First-principles data

DD-RSH-CAM predicts that the Bi_Te defect (next to 6 Li and 3 Na) in hexagonal NaLiTe [#189] (site fraction 1/9) has a calculated largest energy gap near the Fermi level of 1.825 eV, a total spin moment per cell of 1 μB and a largest on-site spin moment of 0.321 μB.

LAK predicts that a two-dimensional crystal of BSe has a calculated largest energy gap near the Fermi level of 3.505 eV and a calculated gap between the highest occupied and lowest unoccupied levels of 3.505 eV.

hybrid DFT (HSE06) predicts that Pb substituting for Sn in ZnSnPAs [I212121] (25% Pb) has a calculated largest energy gap near the Fermi level of 0.717 eV and a calculated gap between the highest occupied and lowest unoccupied levels of 0.717 eV.

When undoped ZnO (hexagonal, P63mc) is measured, the band gap is 3.35 eV. hybrid DFT (HSE06) predicts that Ca substituting for Zn in wurtzite ZnO [P63mc] (1 in 18) has a calculated largest energy gap near the Fermi level of 2.644 eV and a calculated gap between the highest occupied and lowest unoccupied levels of 2.644 eV.

B1WC gives rhombohedral LiMgH3 [#148] a calculated largest energy gap near the Fermi level of 4.910 eV and a calculated gap between the highest occupied and lowest unoccupied levels of 4.910 eV.

HSE06+D3(BJ) gives the I_Te defect (site 1 of 7) in triclinic Bi3Sb3S2Te7 [#1] (site fraction 1/14) a calculated largest energy gap near the Fermi level of 0.739 eV and a calculated gap between the highest occupied and lowest unoccupied levels of 0.000 eV.

MS2 gives the neutral Vac_Zn defect (site 3 of 3) in tetragonal ordered Mg0.125Cd0.125Zn0.75S [#111] (calculated in a cell of 32 atoms) a calculated largest energy gap near the Fermi level of 2.513 eV and a calculated gap between the highest occupied and lowest unoccupied levels of 0.000 eV.

CAM-B3LYP predicts that Ge4RuP4 [P1] has a calculated largest energy gap near the Fermi level of 4.604 eV and a calculated gap between the highest occupied and lowest unoccupied levels of 4.604 eV.

HSE06+D3(BJ) gives trigonal Ca2Bi2Se5 [#164] a calculated largest energy gap near the Fermi level of 1.287 eV and a calculated gap between the highest occupied and lowest unoccupied levels of 1.287 eV.

DFT (r2SCAN) gives trigonal YSc3Al2N6 [#164] a calculated largest energy gap near the Fermi level of 0.712 eV and a calculated gap between the highest occupied and lowest unoccupied levels of 0.712 eV.

DFT (r2SCAN) predicts that the neutral Vac_Sb defect in rhombohedral KInSbH [#160] (calculated in a cell of 52 atoms) has a calculated largest energy gap near the Fermi level of 0.852 eV and a calculated gap between the highest occupied and lowest unoccupied levels of 0.000 eV.

hybrid DFT (HSE06) gives Ge substituting for Ta in TaVO5 [Pnma] (1 in 4) a calculated largest energy gap near the Fermi level of 3.372 eV and a calculated gap between the highest occupied and lowest unoccupied levels of 0.000 eV.

hybrid DFT (HSE06) predicts that the Pb_Au defect in tetragonal AuCl [#141] (site fraction 1/16) has a calculated largest energy gap near the Fermi level of 1.693 eV, a calculated gap between the highest occupied and lowest unoccupied levels of 0.116 eV, a total spin moment per cell of 0.999 μB and a largest on-site spin moment of 0.255 μB.

HSE06+D3(BJ) gives N substituting for O (next to 1 Se and 2 V) in H2VSeO5 [P-1] (1 in 20) (remark: doubtful) a calculated largest energy gap near the Fermi level of 1.552 eV.

MN15 predicts that the Ta_Mo defect (site 1 of 2) in triclinic SrMoN3 [#1] (site fraction 1/6) has a calculated largest energy gap near the Fermi level of 3.107 eV, a calculated gap between the highest occupied and lowest unoccupied levels of 3.107 eV, a total spin moment per cell of 1 μB and a largest on-site spin moment of 0.281 μB.

DFT (r2SCAN) predicts that the neutral Rb_i defect in tetragonal Rb3NiF7 [#127] (calculated in a cell of 44 atoms) (remark: doubtful) has a calculated largest energy gap near the Fermi level of 1.181 eV.

hybrid DFT (HSE06) predicts that a neutral F interstitial in CdZnGeO4 [Cm] (28-atom cell) has a calculated largest energy gap near the Fermi level of 2.082 eV, a calculated gap between the highest occupied and lowest unoccupied levels of 0.310 eV, a total spin moment per cell of 1 μB and a largest on-site spin moment of 0.211 μB.

HSEsol predicts that a two-dimensional crystal of ordered PtS1.5Se0.5 has a calculated largest energy gap near the Fermi level of 2.318 eV and a calculated gap between the highest occupied and lowest unoccupied levels of 2.318 eV.

hybrid DFT (HSE06) predicts that RbKSe5 [Cm] has a calculated largest energy gap near the Fermi level of 1.544 eV and a calculated gap between the highest occupied and lowest unoccupied levels of 1.544 eV.

When undoped LiAlSe2 (Pna21) is measured, the band gap is 3.6 eV (powder, optical band gap). evGW0@r2SCAN gives the Ge_Al defect in tetragonal LiAlSe2 [#122] (10% Ge-doped) a calculated largest energy gap near the Fermi level of 2.054 eV and a calculated gap between the highest occupied and lowest unoccupied levels of 1.479 eV.

DFT (LDA) gives Hg substituting for Zn (site 2 of 2) in Ba2Zn2PAsO [Cm] (1 in 8) a calculated largest energy gap near the Fermi level of 0.620 eV and a calculated gap between the highest occupied and lowest unoccupied levels of 0.620 eV.

Experiment gives undoped CsIO3 (R3m) a band gap of 4.2 eV (powder). hybrid DFT (HSE06) predicts that Si substituting for I in CsIO3 [R3m] (under -1.6% of biaxial strain in the (0001) plane, 25% Si) has a calculated largest energy gap near the Fermi level of 4.279 eV, a calculated gap between the highest occupied and lowest unoccupied levels of 0.099 eV, a total spin moment per cell of 0.999 μB and a largest on-site spin moment of 0.257 μB.

DFT (r2SCAN) gives the I_Se defect (site 4 of 6) in triclinic TeSe3O [#1] (site fraction 1/18) a calculated largest energy gap near the Fermi level of 0.318 eV and a calculated gap between the highest occupied and lowest unoccupied levels of 0.318 eV.

hybrid DFT (HSE06) predicts that the neutral Vac_O defect (2-fold site) in orthorhombic Li2SO4 [#63] (calculated in a cell of 42 atoms) has a calculated largest energy gap near the Fermi level of 7.423 eV and a calculated gap between the highest occupied and lowest unoccupied levels of 7.423 eV.

hybrid DFT (HSE06) predicts that the Cl_F defect (site 3 of 3) in α-UOF4 (site fraction 1/24) has a calculated largest energy gap near the Fermi level of 3.745 eV and a calculated gap between the highest occupied and lowest unoccupied levels of 3.745 eV.

hybrid DFT (HSE06) predicts that the neutral Vac_Cs defect in tetragonal Cs2N3Br [#127] (calculated in a cell of 24 atoms) has a calculated largest energy gap near the Fermi level of 4.775 eV, a calculated gap between the highest occupied and lowest unoccupied levels of 0.261 eV, a total spin moment per cell of 1 μB and a largest on-site spin moment of 0.068 μB.

hybrid DFT (HSE06) gives the neutral Vac_La defect in monoclinic LaBiO3 [#14] (calculated in a cell of 40 atoms) (remark: doubtful) a calculated largest energy gap near the Fermi level of 1.048 eV.

r2SCAN+D3(BJ) gives a neutral Cd-on-Te antisite (site 1 of 5) in MgCd5STe5 [P3m1] (36-atom cell) (remark: doubtful: the moment doesn't fit the electron count, so bands are partly filled on this k-mesh) a calculated largest energy gap near the Fermi level of 0.816 eV and a calculated gap between the highest occupied and lowest unoccupied levels of 0.000 eV.

hybrid DFT (HSE06) gives the neutral Si_i defect in monoclinic Ti3SiO8 [#6] (calculated in a cell of 24 atoms) a calculated largest energy gap near the Fermi level of 2.011 eV and a calculated gap between the highest occupied and lowest unoccupied levels of 1.359 eV.

In the lab, undoped LuVO4 (I41/amd) shows a band gap of 3.8 eV (single crystal). DFT (r2SCAN) predicts that Dy substituting for Lu in scheelite-type LuVO4 [I41/a] (25% Dy) (remark: doubtful) has a calculated largest energy gap near the Fermi level of 1.355 eV and a calculated gap between the highest occupied and lowest unoccupied levels of 1.355 eV.

DFT (PBEsol) predicts that the neutral Vac_Al defect (site 2 of 2) in orthorhombic Ga3Al4As7 [#44] (calculated in a cell of 28 atoms) has a calculated largest energy gap near the Fermi level of 0.663 eV and a calculated gap between the highest occupied and lowest unoccupied levels of 0.000 eV.

In the lab, In2O3 (Ia-3) shows an optical gap of 3.7 eV (roughly, the onset of strong absorption, above a weak onset, at an unstated temperature). DSH gives bixbyite In2O3 a calculated largest energy gap near the Fermi level of 3.650 eV and a calculated gap between the highest occupied and lowest unoccupied levels of 3.650 eV.